Within r2SCAN+rVV10, triclinic CaReBr<sub>5</sub>Cl (#1) (remark: not the ground state) is found to have a net moment of 0.38 μB per atom. Within HISS+SOC, rhombohedral BiInRb2I6 (R3, #146) (1 GPa) (remark: doubtful: this method may have relaxed the cell to another structure than the given one) is found to have a volume of 44.0 Å³ per atom. rhombohedral ScLaN2 (R3m, #160) (lattice fixed to that of YScN2) was studied in DFT-r2SCAN, where its mean distance to the nearest neighbour equals 2.327 Å and its mean distance from the La site to its 6 nearest neighbours equals 2.467 Å. Within DFT-PBEsol, tetragonal MgRhCu<sub>2</sub> (#139) is found to have a density of states within about 0.2 eV of the Fermi level of 0.553 states/eV per atom, a mean Fermi velocity of 4.260 10⁵ m/s, a shear modulus (Hill average) of 40.03 GPa, a Young's modulus (Hill average) of 109.7 GPa, an elastic constant C11 of 194.9 GPa and an elastic constant C12 of 87.85 GPa. Within DFT-PBEsol, rocksaline MgMoN<sub>2</sub> (+1% uniaxial strain along [0001]) is found to have a lowest optical phonon at the zone centre (negative if imaginary) of 119.0 cm⁻¹, a mean lattice thermal conductivity at 300 K of 52.64 W/(m K), a lattice thermal conductivity across the c axis at 300 K of 65.50 W/(m K), a lattice thermal conductivity along the c axis at 300 K of 26.93 W/(m K) and a mean lattice thermal conductivity at 300 K with a single isotope of each element of 64.06 W/(m K). Within DFT-PBEsol, orthorhombic Cs<sub>2</sub>SnBrCl<sub>3</sub>I<sub>2</sub> (#42) (+3% biaxial strain in the (100) plane, other dimensions held) (remark: doubtful) is found to have a mean electronic relative permittivity of 3.514 and a long-wavelength refractive index (mean over directions) of 1.875. Within DFT (LDA), L12 TiCo<sub>3</sub> (+1.2% biaxial strain in the (110) plane) is found to have a density of states within about 0.2 eV of the Fermi level of 1.489 states/eV per atom, a mean Fermi velocity of 2.136 10⁵ m/s, a spin polarisation near the Fermi level of -38.60 % and a largest spin moment on one atom of 0.893 μB. Within M11-L, trigonal BeZn<sub>2</sub>S<sub>2</sub>Se (#156) is found to have a mean electron mass of 0.20 electron masses. orthorhombic ordered Cd<sub>0.2</sub>Mg<sub>0.8</sub>S<sub>0.4</sub>Se<sub>0.6</sub> (#44) was studied in DFT-PBEsol, where its elastic Debye temperature equals 248.5 K and its hole mass (harmonic mean over directions) equals 0.603 m_e. Within DFT-r2SCAN, orthorhombic ordered Sn<sub>0.25</sub>Si<sub>0.75</sub> (#59) (-1.5% uniaxial strain along [010]) is found to have a lattice constant a of 4.033 Å, a lattice constant b of 7.961 Å, a lattice constant c of 5.774 Å, a density of 3.636 g/cm³, a mean distance to the nearest neighbour of 2.392 Å and a shortest distance from Sn to its first shell of neighbours of 2.560 Å. Within DD-RSH-CAM, triclinic Na<sub>2</sub>BeGeSe<sub>3</sub>S (#1) (+1.5% biaxial strain in the (001) plane) is found to have a calculated smallest direct gap of 3.773 eV. orthorhombic LaTe<sub>2</sub> (#59) (on the lattice of LaSe2) was studied in mBEEF, where its density of states within about 0.4 eV of the Fermi level equals 0.177 states/eV per atom. cubic Ag<sub>7</sub>Pt (#225) was studied in MS2, where its density of states within about 0.2 eV of the Fermi level equals 0.231 states/eV per atom. rhombohedral Li<sub>2</sub>CdPbBr<sub>6</sub> (#146) was studied in TASK, where its mean electron mass equals 1.06 electron masses. MoTaC2 (P63/mmc) was studied in PET-OMat-S (machine-learned potential) (remark: without LO-TO splitting), where its top optical phonon equals 678 cm⁻¹. Mg2CdZnS4 (P-4m2) was studied in DFT-HSE06, where its calculated smallest direct gap equals 3.414 eV. Within DFT-r2SCAN, monoclinic ordered Rb<sub>0.25</sub>K<sub>0.5</sub>Na<sub>0.25</sub>Cl (#10) (remark: without LO-TO splitting) is found to have a top optical phonon of 180 cm⁻¹. rhombohedral CaAl<sub>2</sub>P<sub>2</sub> (#166) was studied in rSCAN, where its calculated band gap equals 0.46 eV. Within r2SCAN+D3(BJ), trigonal TiW<sub>3</sub>S<sub>5</sub>Te<sub>3</sub> (#156) is found to have a volume of 20.7 Å³ per atom. InGaAl4Sb6 (No. 156) was studied in GW (G₀W₀@r2SCAN), where its calculated band gap equals 0.98 eV. Within DFT-HSE06, tetragonal ordered Ba<sub>0.25</sub>Sr<sub>0.75</sub>ClF (#107) is found to have a mean electron mass of 0.49 electron masses. Within DFT (LDA), cubic Co<sub>7</sub>Ge (#225) (remark: doubtful) is found to have a volume of 10.0 Å³ per atom. Measurements on unstrained InP (F-43m) find a volume of 25.41 Å³/atom (diffraction). Within DFT-r2SCAN, wurtzite InP (P63mc) (+0.5% uniaxial strain along [1-100]) is found to have a volume of 25.8 Å³ per atom. Within PET-OMAD-S (machine-learned potential), tetragonal Cu<sub>5</sub>AuGa<sub>2</sub> (#139) is found to have an elastic Debye temperature of 256.9 K. Within DFT-r2SCAN, Cd3ZnS4 (P-4m2) is found to have a lowest optical phonon at the zone centre (negative if imaginary) of 46.44 cm⁻¹, a mean lattice thermal conductivity at 300 K of 9.549 W/(m K), a lattice thermal conductivity across the c axis at 300 K of 10.07 W/(m K), a lattice thermal conductivity along the c axis at 300 K of 8.499 W/(m K) and a mean lattice thermal conductivity at 300 K with a single isotope of each element of 9.935 W/(m K). rhombohedral ordered ZnS<sub>0.4</sub>Se<sub>0.4</sub>Te<sub>0.2</sub> (#160) (+3% biaxial strain in the (10-10) plane) was studied in Stillinger-Weber (force field) (remark: without LO-TO splitting), where its top optical phonon equals 418 cm⁻¹. Measurements on SrAl2O4 (P21) find a volume of 13.71 Å³/atom (diffraction). Within DFT-r2SCAN, monoclinic SrAl<sub>2</sub>O<sub>4</sub> (#11) is found to have a volume of 11.1 Å³ per atom. CdNiC2O6 (R-3) was studied in DFT-r2SCAN, where its net moment equals 0.20 μB per atom. AgPS (Pnma) (+2.4% biaxial strain in the (001) plane) was studied in DFT-r2SCAN, where its longest distance from P to its first shell of neighbours equals 2.418 Å and its strain normal to the (001) plane equals -2.450 %. Within r2SCAN+rVV10, tetragonal LaRuZnB<sub>2</sub> (#119) is found to have a density of states within about 0.2 eV of the Fermi level of 0.621 states/eV per atom. cubic Cs<sub>2</sub>NaIrCl<sub>6</sub> (#225) (-0.8% uniaxial strain along [110]) was studied in DFT-r2SCAN, where its lowest optical phonon at the zone centre (negative if imaginary) equals 53.09 cm⁻¹, its mean electronic relative permittivity equals 3.082 and its long-wavelength refractive index (mean over directions) equals 1.756. Within SevenNet-0 (machine-learned potential), tetragonal Ba<sub>3</sub>Hf<sub>2</sub>O<sub>7</sub> (#139) (remark: without LO-TO splitting) is found to have a top optical phonon of 667 cm⁻¹.